Q: What does PBEsol give for the point defect Ag_Zn (next to 5 Pd, 1 Ti and 8 Zn) in TiPd2Zn3 (#99) (1/12 substitution)?
A: The cell length a is 3.182 angstrom, the unit-cell edge length c is 8.533 angstrom, the average distance from the impurity site to the 14 nearest atoms is 2.871 angstrom and the atomic volume change ΔΩ/Ω0 is 1.087 %.

Q: What does r2SCAN give for NiPdAuZn3 (#139)?
A: The density of states within about 0.4 eV of the Fermi energy is 0.317 states/eV per atom, the G_Hill is 47.90 GPa, the Young's modulus (Voigt–Reuss–Hill average) is 130.2 GPa, the VRH Poisson's ratio is 0.359, the longitudinal sound speed in the polycrystalline material is 4.398 km s⁻¹ and the S-wave velocity of the polycrystalline material is 2.061 km s⁻¹.

Q: What does vdW-DF-cx give for the ordered Mg0.2Zn0.8Sc(101) surface (#123) (t_film = 9.7 Å) (remark: doubtful: it includes the strain energy of another functional's geometry)?
A: The surface formation energy is 1.61 J/m^2.

Task: estimate the r²SCAN+SOC result for the point defect Cd_Nb (7-fold site) in Nb3B4 (#12) (1/15 substitution) (remark: doubtful: it includes the strain energy of another functional's geometry).
Answer: ΔE_sub 3.92 eV

Task: estimate the r²SCAN+D3(BJ) result for the neutral point defect Sb_In (next to 3 P and 1 Sb) in In5AlP4Sb2 (#25) (24-atom supercell, referenced to the pure elements).
Answer: energy of formation 2.22 eV

Q: What does OFR2 give for ordered Ti5Al0.5Ga0.5 (#12) (remark: doubtful: it includes the strain energy of another functional's geometry)?
A: The E_f is -0.18 eV/atom.

Task: estimate the BLYP result for the point defect Hf_Mo in V2MoCr (#225) (1/8 substitution).
Answer: density of states within about 0.4 eV of the Fermi energy 1.030 states/eV per atom

In experiments on undoped HfO2 (monoclinic, P21/c), the band gap is 5.8 eV.
Q: What does RS-DDH give for the point defect Sr_Hf in cotunnite HfO2 (1/16 substitution)?
A: The theoretical maximum bandgap in the neighbourhood of the Fermi energy is 3.168 eV, the theoretical ε(lowest unoccupied) − ε(highest occupied) is 1.886 eV, the total spin magnetic moment of the cell is 2 μB and the largest on-site spin moment is 0.534 μB.

Task: estimate the HSE12 result for the Sc6PtTe2(10-10) surface (#189) (t_film = 20.1 Å).
Answer: theoretical electronic band gap 0.00 eV

Task: estimate the r2SCAN result for Ag4SSe (P4mm).
Answer: cell length a 5.832 angstrom and unit-cell edge length c 4.153 angstrom

Q: What does PBEsol give for GaBAl3N5 (#8)?
A: The highest zone-center phonon frequency of the computed cell is 930.4 1/cm.

Task: estimate the WC result for the point defect Re_Y in Y2BiO2 (#139) (1/10 substitution) (remark: doubtful: it includes the strain energy of another functional's geometry).
Answer: ΔE_sub 8.58 eV

Q: What does r²SCAN+D4 give for the Al2B3P4As(11-20) surface (#160) (t_film = 3.5 Å)?
A: The theoretical lowest direct band-gap energy E_dir is 1.227 eV.

Task: estimate the BEEF-vdW result for Ru2Si (#62) (remark: doubtful: it includes the strain energy of another functional's geometry).
Answer: E_f -0.39 eV/atom

Task: estimate the PBEsol result for CdGeAs2 (#43).
Answer: V/N 25.0 A^3/atom

When SrZnO2 (Pnma) is measured, the volume is 13.90 Å³/atom (diffraction).
Q: What does rigid-ion Morse (force field) give for SrZnO2 (#152)?
A: The V/N is 15.5 A^3/atom.

Q: What does r2SCAN give for Fe2Ni7 (#162)?
A: The cell length a is 4.303 angstrom and the unit-cell edge length c is 6.065 angstrom.

Q: What does PBEsol give for the monoclinic LaNbO4(110) surface (t_film = 4.9 Å)?
A: The ionization potential is 7.01 eV.

Task: estimate the r2SCAN result for the TaNbPd(100) surface (#129) (t_film = 6.5 Å).
Answer: density of states within about 0.2 eV of the Fermi energy 1.104 states/eV per atom

Task: estimate the r2SCAN result for the point defect Sn_Pd in PdCuGaO4 (#74) (1/4 substitution).
Answer: ΔE_sub -3.06 eV

Q: What does EV93 give for Ba2CaNbO6 (#12)?
A: The density of states within about 0.2 eV of the Fermi energy is 1.017 states/eV per atom.

Task: estimate the PET-OMat-S (machine-learned potential) result for P substituting for Ga in chalcopyrite CuGaS2 (I-42d) (1 in 8).
Answer: ΔE_sub 2.90 eV

Task: estimate the r2SCAN result for the point defect Cl_S in Sr2Fe3O3S2 (#55) (1/8 substitution).
Answer: cell length a 7.501 angstrom, b 10.08 angstrom, unit-cell edge length c 3.959 angstrom, average distance from the impurity site to the 4 nearest atoms 2.914 angstrom and atomic volume change ΔΩ/Ω0 0.489 %

Q: What does WC give for the point defect Cu_Rh in Mg2RhAu (#225) (1/8 substitution) (remark: doubtful: it includes the strain energy of another functional's geometry)?
A: The ΔE_sub is 0.71 eV.